DFT results

| Crystal | Symmetry | Case | measured | Theory | Remark | Result |
|---|---|---|---|---|---|---|
| ordered Cu2Sb0.5As0.5 | #99 | -1% uniaxial strain along [100] | - | PET-OMAD-S (machine-learned potential) | - | volume 14.7 Å³/atom |
| SnGe3HfSiN8 | Pm | +0.75% uniaxial strain along [100] | - | DFT-PBE | - | calculated direct band gap 1.480 eV |
| ordered Sn0.5Ge0.5O | - | freestanding sheet | - | PBE0@PBE | - | calculated direct band gap 3.777 eV |
| HfNbO4 | #166 | - | - | DFT-PBEsol | - | volume 10.3 Å³/atom |
| ordered MgS0.5Te0.5 | #160 | - | - | PET-OMAD-S (machine-learned potential) | - | volume 27.5 Å³/atom |
| PbSnO3 | P4mm | - | PbSnO3 (Fd-3m): volume = 15.39 Å³/atom (diffraction) | DFT (LDA) | - | volume 13.2 Å³/atom |
| ordered InSe0.75S0.25 | #156 | - | - | GW (G0W0 from PBE) | - | calculated bandgap energy 1.01 eV |
| LaYAl2O6 | R32 | -3% uniaxial strain along [0001] | - | DFT-PBE | - | average Poisson strain 0.570 % |
| ζ′-Au5Sn | - | - | - | vdW-DF2 | - | electronic DOS in a window of about ±0.2 eV centered on the Fermi energy 0.330 states/eV per atom |
| InGaS3 | #8 | on the lattice of InGaSe3 | - | DFT-PBE | doubtful | direction-averaged hole mass mh (harmonic mean) 1.448 m0 |
| CdMnTe2 | #156 | at 1.5 GPa | - | revPBE+U | - | volume 34.8 Å³/atom |
| Mg2Ag3In3 | P-6m2 | - | - | DFT-PBE | - | lattice parameter along the a axis 6.353 Å; lattice parameter c 4.764 Å; crystal density 7.146 g/cm^3; avg. NN distance rNN 2.992 Å; shortest Mg–neighbor distance in the first coordination shell 2.963 Å; maximum first-shell bond length around magnesium 3.177 Å |
| ZnSiN2 | #160 | - | - | PBE+D3 | - | volume 10.7 Å³/atom |
| Li3Au | #225 | - | - | DFT-PBEsol | - | elastic tensor component C44 28.23 GPa; polycrystalline Poisson's ratio ν (Hill average) 0.370 |
| Bi4PO4I | #12 | -0.75% biaxial strain in the (001) plane | - | SevenNet-l3i5 (machine-learned potential) | - | elastic strain energy 0.794 meV per atom; mean in-plane normal stress in the tension-positive convention -0.827 GPa |
| NbSiC2 | #156 | +2% biaxial strain in the (0001) plane, other dimensions held | - | LAK | - | electronic DOS in a window of about ±0.2 eV centered on the Fermi energy 0.287 states/eV per atom |